We ran r2SCAN meta-GGA on BaCuAuGe<sub>2</sub> (barium copper gold germanide) (I-4m2, no. 119) and found that its closest Au–Ge contact distance is 2.60 Å, its closest Cu–Ge contact distance is 2.60 Å and its closest Ba–Ge contact distance is 3.47 Å. We ran r2SCAN+rVV10 on GaSI (Pca2<sub>1</sub>, no. 29) and found that its theoretical E<sub>g</sub> is 2.63 eV. We ran r2SCAN+U on PbMn(SeO<sub>4</sub>)<sub>2</sub> (R32, no. 155) and found that its V<sub>zz</sub> at the Pb nucleus is 5.52 ×10²¹ V/m², its η<sub>Q</sub>(Pb) is 0.00, its V<sub>zz</sub> at the Mn nucleus is -3.31 ×10²¹ V/m², its η<sub>Q</sub>(Mn) is 0.00, its magnitude of the Mn quadrupole coupling constant is 26.4 MHz and its highest Mn NQR frequency is 7.91 MHz. When BaPaTaS<sub>6</sub> (barium protactinium tantalum sulfide) (P-31c, no. 163) is calculated with r2SCAN+rVV10, the electron occupation of the 3p subshell per sulfur atom is 4.6 and the S 3p-band center vs. VBM (occupied states) is -1.80 eV. We ran r2SCAN meta-GGA on the Ce-Pt-Al compound CePtAl (Pnma, no. 62) and found that its lightness (L*) is 77, its CIELAB a* is 1, its CIELAB yellow-blue coordinate b* is 3 and its C* (CIELAB color) is 3. When Ba2AgGeSi2 (Fmmm) is calculated with r2SCAN meta-GGA, the V<sub>zz</sub> at the Ag nucleus is 17.0 ×10²¹ V/m², the η<sub>Q</sub>(Ag) is 0.33, the V<sub>zz</sub> at the Ge nucleus is 4.51 ×10²¹ V/m², the η<sub>Q</sub>(Ge) is 0.64, the magnitude of the Ge quadrupole coupling constant is 21.4 MHz and the highest Ge NQR frequency is 3.44 MHz. When LiIn(CN2)2 (Pbcn) is calculated with r2SCAN meta-GGA, the incompressibility is 72 GPa. When La6RhIn3 (Pnnm) is calculated with r2SCAN meta-GGA, the closest La–Rh contact distance is 2.72 Å and the closest La–In contact distance is 3.12 Å. When the Sc-Zr-Ir compound Sc<sub>2</sub>ZrIr<sub>2</sub> (P-3m1, no. 164) is calculated with r2SCAN meta-GGA, the magnitude of the Zr quadrupole coupling constant is 40.3 MHz and the highest Zr NQR frequency is 12.1 MHz. When C<sub>4</sub>H<sub>12</sub>N<sub>2</sub>O<sub>10</sub>P<sub>2</sub>V<sub>2</sub> (P2<sub>1</sub>/c, no. 14) is calculated with r2SCAN+U+rVV10, the average net Bader charge per N atom is -1.12 e, the average net Bader charge per H atom is 0.24 e, the average net Bader charge per V atom is 2.16 e, the average net Bader charge per C atom is 0.28 e, the average net Bader charge per P atom is 3.89 e and the average net Bader charge per O atom is -1.38 e. When A-site-ordered perovskite Cu<sub>3</sub>Mn<sub>4</sub>ThO<sub>12</sub> is calculated with r2SCAN+U, the absorption cross section per unit volume of a small sphere in water from 400 to 700 nm is 9.6 μm²/μm³ and the absorption cross section per unit volume of a small sphere in water from 700 to 1350 nm is 13 μm²/μm³. When the Y-Sc-Rh compound YScRh<sub>2</sub> (Fm-3m, no. 225) is calculated with r2SCAN meta-GGA, the density of states at the Fermi level is 0.35 per eV per atom. We ran r2SCAN meta-GGA on SrNb<sub>4</sub>O<sub>6</sub> (strontium niobium oxide) (P4/mmm, no. 123) and found that its incompressibility is 207 GPa. We ran r2SCAN+rVV10 on Cs<sub>2</sub>HgSn<sub>3</sub>Br<sub>8</sub> (cesium mercury tin bromide) (R3m, no. 160) and found that its average volume per atom is 41.8 Å³/atom. When the Sc-Cu-Ga compound ScCuGa<sub>2</sub> (Pnma, no. 62) is calculated with r2SCAN meta-GGA, the reflectance at 450 nm is 58 %, the reflectance at 550 nm is 59 %, the reflectance at 633 nm is 58 % and the reflectance at 650 nm is 58 %. When the Mg-Cu-Ga compound Mg<sub>2</sub>CuGa<sub>6</sub> (C2/m, no. 12) is calculated with r2SCAN meta-GGA, the plasma energy ħω_p is 7.61 eV, the rms electron group velocity at E<sub>F</sub> is 11.2 ×10⁵ m/s, the resistivity–mean free path product (ρλ) is 9.90 ×10⁻¹⁶ Ω m², the ω<sub>p</sub>,min is 6.33 eV, the maximum plasma frequency is 8.36 eV and the electrical resistivity times electron mean free path (ρ·λ) for transport along the best axis is 8.43 ×10⁻¹⁶ Ω m². We ran r2SCAN meta-GGA on SrIr2Si2 (Fddd) and found that its reflectance at 450 nm is 37 %, its reflectance at 550 nm is 32 %, its reflectance at 633 nm is 38 % and its reflectance at 650 nm is 39 %. We ran r2SCAN meta-GGA on Pb3(B3O7)(NO3) (Pnma) and found that its average volume per atom is 13.6 Å³/atom. Experimentally, it has a volume of 13.46 Å³/atom (293 K, diffraction). When the Sc-Pd-Pt compound Sc<sub>4</sub>PdPt<sub>3</sub> (P4/mmm, no. 123) is calculated with r2SCAN meta-GGA, the electron occupation of the 3d subshell per scandium atom is 1.8, the centre of gravity of the occupied Sc 3d states with respect to the Fermi energy is -2.95 eV, the electron occupation of the 4d subshell per palladium atom is 9.3, the centre of gravity of the occupied Pd 4d states with respect to the Fermi energy is -3.63 eV, the electron occupation of the 5d subshell per platinum atom is 9.0 and the centre of gravity of the occupied Pt 5d states with respect to the Fermi energy is -3.87 eV. When TbAgCr<sub>2</sub>O<sub>8</sub> (terbium silver chromium oxide) (I-4m2, no. 119) is calculated with r2SCAN meta-GGA, the VB1–VB2 splitting is 0.34 eV. When the Rh-Ir-Ga compound Rh<sub>2</sub>IrGa<sub>3</sub> (P4/mmm, no. 123) is calculated with r2SCAN meta-GGA, the shear elastic modulus is 74.6 GPa, the modulus of elasticity is 201 GPa, the negative ratio of transverse to axial strain is 0.35, the mass density is 12.3 g cm⁻³, the bulk modulus under hydrostatic loading is 222 GPa and the universal anisotropy index A^U is 0.02. When CdCl<sub>2</sub> (cadmium chloride) (R-3m, no. 166) is calculated with HSE06 hybrid DFT, the theoretical E<sub>g</sub> is 4.92 eV. In experiments on it, the band gap is 6.4 eV (single crystal, near-normal-incidence reflectance). When the Sc-Co-Pt compound Sc<sub>2</sub>CoPt (Fm-3m, no. 225) is calculated with r2SCAN meta-GGA, the stiffness coefficient c<sub>11</sub> is 206 GPa, the stiffness coefficient c<sub>12</sub> is 87.9 GPa and the stiffness coefficient c<sub>44</sub> is 69.3 GPa. We ran r2SCAN meta-GGA on the Ni-Rh-Al compound NiRh<sub>2</sub>Al<sub>4</sub> (R-3m, no. 166) and found that its closest Rh–Al contact distance is 2.46 Å and its closest Ni–Al contact distance is 2.58 Å.